Simulation summary

crystal	symmetry	system	functional	result	experiment
Ta2PbSiGe4	P-42m, no. 111	-	DFT-PBE	lattice constant a 5.993 Å; cell parameter along the c axis 5.956 Å; crystallographic density D_x 6.890 g cm⁻³; mean nearest-neighbour (NN) spacing 2.522 Å; shortest center-to-vertex distance in the Pb coordination polyhedron 2.855 Å; longest Pb bond length in the first coordination shell 2.855 Å	-
ordered Mg0.75Zn0.25O	P3m1, no. 156	-	PBE+D3	calculated electronic band gap 2.15 eV	-
FeCoNi	P3m1, no. 156	uniaxial [0001] strain of +2%, laterally clamped	DFT (LDA)	magnetization M 1.47 Bohr magnetons per atom	unstrained Fe0.333Co0.333Ni0.333 (alloy, Fm-3m): saturation moment per atom 1.702 μB (5 K, SQUID magnetometry)
ordered Mg0.125Cd0.875O	Pm, no. 6	-	MACE-MPA-0 (machine-learned potential)	atomic volume 16.4 A^3/atom	-
ScTaNb2Mn2	Imm2, no. 44	-	DFT-PBEsol	atomic volume 15.9 A^3/atom	-
Fe2CoNi	P4/mmm, no. 123	using the Fe2CoPd cell parameters	DFT-PBEsol	magnetization M 1.90 Bohr magnetons per atom	-
Ca4GeN4	P21/c	-3% biaxial strain in the (010) plane	r2SCAN+D3(BJ)-ATM	hole effective mass m_h* harmonically averaged over directions 1.297 m₀	-
Co9PtNi2	P4/mmm	+4.5% biaxial strain in the (001) plane, other dimensions held	PET-OMat-S (machine-learned potential)	energy relative to the unstrained structure 52.83 meV atom⁻¹; average in-plane stress (tensile positive) 15.38 GPa	-